Simulation summary

We ran optB88-vdW on mcconnellite (cuprous chromite) (remark: in its own antiferromagnetic order) and found that its net magnetic moment μ is 0.00 Bohr magnetons per atom.

When LaCu2 (P6/mmm) is calculated with revTPSS, the volume is 20.0 Å³/atom. In experiments on it, the volume is 20.76 Å³/atom (diffraction).

We ran B3LYP on orthorhombic tin monoselenide (Pnma) (geometry: r2SCAN-rVV10) and found that its calculated E_gap is 1.55 eV. Experimentally, it has a band gap of 0.86 eV (Pnma, 300 K, indirect).

We ran MS2 on zinc-blende ZnTe and found that its vL is 3.82 km s⁻¹, its shear sound velocity is 2.10 km s⁻¹ and its characteristic Debye temperature Θ is 228 K. Experimentally, it has a longitudinal speed of sound of 3.8 km/s (298 K) and a Debye temperature of 223 K.

When CsCl-type HoRh is calculated with HSEsol (remark: 4f moments left out), the net magnetic moment μ is 0.00 Bohr magnetons per atom.

When CrB-type nickel monoboride is calculated with LDA, the heat of formation is -0.31 eV/atom. In the lab, it shows a formation enthalpy of -46.4 kJ/mol (orthorhombic, 298 K).

When NaInSe2 (R-3m) is calculated with vdW-DF2, the calculated smallest direct gap is 0.64 eV.

We ran GGA-PBE on pyrite-type ruthenium disulfide and found that its heat of formation is -0.56 eV/atom. Measurements on it find a formation enthalpy of -49.2 kcal/mol, or -0.711 eV/atom (298 K).

When CdO (Fm-3m) is calculated with r2SCAN+D3, the optical permittivity ε_opt is 5.78. When CdO (Fm-3m) is measured, the electronic permittivity is 5.4.

We ran HSEsol on NaCl-type lanthanum phosphide and found that its heat of formation is -1.77 eV/atom. When LaP (Fm-3m) is measured, the formation enthalpy is -72.2 kcal/mol, or -1.57 eV/atom (NaCl type).

When alunite (KAl3(SO4)2(OH)6) is calculated with SCAN, the volume is 9.2 Å³/atom. Experiment gives it a volume of 9.42 Å³/atom (diffraction).

We ran vdW-DF-cx on NASICON-type RbTi2(PO4)3 and found that its calculated E_gap is 2.83 eV.

When zirconium tin carbide MAX phase (P63/mmc) is calculated with PBE0, the heat of formation is -0.91 eV/atom.

We ran revPBE on cubic triniobium tin and found that its G (polycrystalline average) is 28.0 GPa, its polycrystalline Young's modulus E is 79.2 GPa, its Poisson coefficient ν in the isotropic approximation is 0.416, its C11 is 206 GPa, its C12 is 134 GPa and its C13 is 134 GPa. Experimentally, it has a Young's modulus of 130 GPa (A15, polycrystal, 300 K, reacted layer, about 1-2 at.% Cu, slightly Sn-poor, vibrating reed), a C11 of 253.8 GPa (single crystal, 300 K, 24.5 at.% Sn, ultrasonic) and a C12 of 112.4 GPa (single crystal, 300 K, 24.5 at.% Sn, ultrasonic).

When InF3 (R-3c) (on the r2SCAN structure) is calculated with HSE06 with spin-orbit coupling, the calculated E_gap is 6.45 eV. Experiment gives InF3 (R-3c) a band gap of 8.2 eV.

We ran r2SCAN0 on Ru2Ge3 (P-4c2) (on the r2SCAN structure) and found that its calculated E_gap is 1.50 eV. Measurements on it find a band gap of 0.34 eV (tetragonal high-temperature phase, high-temperature phase, gap derived from resistivity, resistivity vs temperature).

We ran PBE0 on tetragonal BiOI (P4/nmm) and found that its calculated E_gap is 2.97 eV. Measurements on BiOI (P4/nmm) find a band gap of 1.76 eV (indirect).

When hexagonal PtSn is calculated with RPBE, the heat of formation is -0.55 eV/atom. As measured, it has a formation enthalpy of -117 kJ/mol (NiAs type, 298 K).

When Cu3CdTi4O12 (Im-3) is calculated with r2SCAN+D4, the volume is 10.0 Å³/atom. As measured, it has a volume of 10.09 Å³/atom (diffraction).

When GdRh2 (Fd-3m) is calculated with r2SCAN+D3, the volume is 17.5 Å³/atom.

When RbCoF3 (Pm-3m) is calculated with optB88-vdW, the heat of formation is -2.41 eV/atom.

We ran GGA-PBE on chalcopyrite zinc germanium arsenide (I-42d) and found that its lattice constant a is 5.754 Å and its unit-cell parameter c is 11.370 Å. As measured, ZnGeAs2 (I-42d) has a = 5.672, c = 11.153 Å (chalcopyrite, 298 K).

We ran vdW-DF2 on wolframite indium niobate and found that its G (polycrystalline average) is 58.1 GPa, its polycrystalline Young's modulus E is 154 GPa, its Poisson coefficient ν in the isotropic approximation is 0.327, its C11 is 218 GPa, its C12 is 117 GPa and its C13 is 121 GPa.

We ran DD-RSH-CAM with spin-orbit coupling on CsVO3 (Pbcm) (on the r2SCAN structure) and found that its calculated E_gap is 7.07 eV. Measurements on CsVO3 (Pbcm) find a band gap of 3.1 eV (powder, 295 K, diffuse reflectance).